r2SCAN+rVV10 gives TlBS2 (space group R-3c) a V/N of 24.0 Å^3/atom. In the lab, TlBS2 (R-3m) shows a volume of 20.49 Å³/atom (diffraction).
rev-vdW-DF2 gives InAlP2S8 (space group P222) a magnetic moment per atom of 0.00 Bohr magnetons per atom.
r2SCAN meta-GGA predicts that PbHfO3 (space group Ima2) has a V/N of 14.1 Å^3/atom. In experiments on PbHfO3 (Pbam), the volume is 14.12 Å³/atom (diffraction).
r2SCAN+U gives MgAlCrO4 spinel (space group Imma) a formation energy of -2.98 eV atom⁻¹.
r2SCAN meta-GGA predicts that SbBO4 (space group I-4) has a magnetic moment per atom of 0.00 Bohr magnetons per atom.
r2SCAN meta-GGA gives AgMoO2(AsO4) (space group P21/c) a r2SCAN electronic dielectric constant of 4.34.
r2SCAN+rVV10 gives SrCaPd10H (space group Cmmm) a magnetic moment per atom of 0.00 Bohr magnetons per atom.
r2SCAN with independent particles and HSE06's gap gives NaCl-type strontia an IPA optical dielectric constant of 3.33, a reciprocal dispersive power of 36.6, a polarization-dependent absorption edge shift of 0.00 eV, a theoretical maximum solar cell efficiency for a film 500 nm thick of 0.0 % and an optical absorption coefficient α at 589 nm of 0.00 per μm. Experiment gives it an electronic permittivity of 3.31 (square of refractive index, labelled sodium D line).